Simulation summary

tetragonal AlB2N3 in I-4m2, biaxial ε∥ = -0.5%, (100) plane
functional: PBEsol
calculated lowest direct bandgap: 3.391 eV

trigonal HfSiC2 in P3m1, at 4 GPa
functional: GLLB-SC
calculated lowest direct bandgap: 2.470 eV

tetragonal PbTiO3
functional: PBE
calculated lowest direct bandgap: 2.381 eV

zinc-blende BeS in F-43m
functional: PBEsol
calculated lowest direct bandgap: 5.536 eV

rock-salt MgS in Fm-3m, +3% uniaxial strain along [001]
functional: PBEsol
calculated lowest direct bandgap: 3.465 eV

anti-La2O3-type Mg3Sb2
functional: r2SCAN
calculated lowest direct bandgap: 1.744 eV

sulvanite-type Cu3NbSe4
functional: PBEsol
calculated lowest direct bandgap: 1.786 eV
expt.: smallest direct gap 2.45 eV (powder, optical absorption)

cubic BAs in F-43m, -2.25% [110] uniaxial strain, lateral dimensions fixed
functional: HSE06@PBE
calculated lowest direct bandgap: 3.767 eV
expt.: unstrained BAs (zinc blende, F-43m): smallest direct gap 4.12 eV (300 K, spectroscopic ellipsometry)

rock-salt CsCl in Fm-3m
functional: HSE06@PBE
calculated lowest direct bandgap: 6.349 eV
expt.: CsCl (CsCl type, Pm-3m): band gap 8.3 eV (mostly low-temperature values)

2H-ZnS, initially wurtzite
functional: r2SCAN
calculated lowest direct bandgap: 2.808 eV
expt.: band gap 3.91 eV (2H, 2 K, gap at Gamma)

rhombohedral LaGaO3 in R-3c, lattice parameters set to LaAlO3 values
functional: PBEsol
calculated lowest direct bandgap: 4.589 eV
expt.: unstrained LaGaO3 (Pnma): band gap 4.4 eV

CaF2 in Fm-3m, -1% biaxial strain in the (111) plane
functional: GLLB-SC
calculated lowest direct bandgap: 13.34 eV
expt.: unstrained CaF2 (fluorite, Fm-3m): smallest direct gap 11.7 eV (single crystal, Γ15-Γ1 interband transition, above exciton peak, reflection spectra)